Computed values

| compound | symmetry | theory | result | lab value |
|---|---|---|---|---|
| Ti₄Nb₂In | No. 12 | r²SCAN | magnetic polarization J 0.43 T; spin polarization at the Fermi level 16 % | - |
| Co3Ni12Pt | P4/mmm | r²SCAN | magnetic polarization J 1.01 T; spin polarization at the Fermi level -71 % | - |
| Na₃AgU₂S₆ | No. 12 | r²SCAN | magnetic polarization J 0.17 T; spin polarization at the Fermi level 100 % | - |
| Ba8BiP4 | C2/m | r2SCAN+rVV10 | magnetic polarization J 0.017 T; spin polarization at the Fermi level 67 % | - |
| Co₂Sc₃B₂N₃ | No. 139 | r²SCAN | magnetic polarization J 0.034 T; spin polarization at the Fermi level -22 % | - |
| K₃Fe₂O₄ | No. 43 | r2SCAN+U | magnetic polarization J 0.081 T | - |
| Cs₃Eu(AsO₄)₂ | No. 11 | r²SCAN | magnetic polarization J 0.26 T | - |
| TiTaAu₄ | No. 123 | r²SCAN | magnetic polarization J 0.12 T; spin polarization at the Fermi level 1 % | - |
| YFeRu | Imma | r²SCAN | magnetic polarization J 0.61 T; spin polarization at the Fermi level -15 % | - |
| Fe₁₀GaAl₅ | No. 97 | r²SCAN | magnetic polarization J 1.37 T; spin polarization at the Fermi level -34 % | - |
| Zr₃Cu₂Zn | No. 123 | r²SCAN | magnetic polarization J 0.15 T; spin polarization at the Fermi level -3 % | - |
| Sr₂CoFeO₆ | No. 139 | r2SCAN+U | magnetic polarization J 0.72 T; spin polarization at the Fermi level 64 % | SrFe0.5Co0.5O3 (alloy, Pm-3m): saturation moment per atom 0.604 μB |
| Ni₈PdPt₆ | No. 12 | r²SCAN | magnetic polarization J 0.57 T; spin polarization at the Fermi level -63 % | - |
| KTl₂NpF₈ | No. 119 | r²SCAN | magnetic polarization J 0.11 T | - |
| K₂TlTiBr₆ | No. 2 | r2SCAN+U+rVV10 | magnetic polarization J 0.034 T | - |
| Co₃Ir | No. 62 | r²SCAN | magnetic polarization J 1.52 T; spin polarization at the Fermi level -59 % | - |
| ZrCoNiGa | No. 216 | r²SCAN | magnetic polarization J 0.41 T; spin polarization at the Fermi level 86 % | - |
| Y₄Bi₃ | No. 220 | r2SCAN+rVV10 | magnetic polarization J 0.17 T; spin polarization at the Fermi level 31 % | - |
| LiBa₃RhO₆ | No. 15 | r²SCAN | magnetic polarization J 0.14 T | - |
| Sc2Ni9Sn | P4/mmm | r²SCAN | magnetic polarization J 0.11 T; spin polarization at the Fermi level -77 % | - |
| NiPdPtAu | No. 99 | r²SCAN | magnetic polarization J 0.32 T; spin polarization at the Fermi level -55 % | - |
| PbHgPaBr₆ | No. 163 | r2SCAN+rVV10 | magnetic polarization J 0.032 T | - |
| CeAl(BO₃)₂ | No. 148 | r2SCAN+U | magnetic polarization J 0.11 T | - |
| Cs₄LiPu₃O₁₂ | No. 87 | r2SCAN+U | magnetic polarization J 0.17 T | - |
| CoIrSi | No. 129 | r²SCAN | magnetic polarization J 0.53 T; spin polarization at the Fermi level -68 % | - |
| Mo₁₃Cr₃ | No. 38 | r²SCAN | magnetic polarization J 0.011 T; spin polarization at the Fermi level 5 % | - |
| AlMoBr₇ | No. 7 | r2SCAN+U+rVV10 | magnetic polarization J 0.077 T | - |
| CuPd2PtO6 | Cmmm | r2SCAN+U | magnetic polarization J 0.093 T; spin polarization at the Fermi level -39 % | - |
| Co₂RuGa₄ | No. 139 | r²SCAN | magnetic polarization J 0.072 T; spin polarization at the Fermi level -9 % | - |
| KCrSeS | No. 160 | r²SCAN | magnetic polarization J 0.40 T | - |
| MgV₅O₁₀ | No. 1 | r2SCAN+U | magnetic polarization J 0.46 T | - |
| CeCu₂Al₅ | No. 71 | r²SCAN | magnetic polarization J 0.083 T; spin polarization at the Fermi level 4 % | - |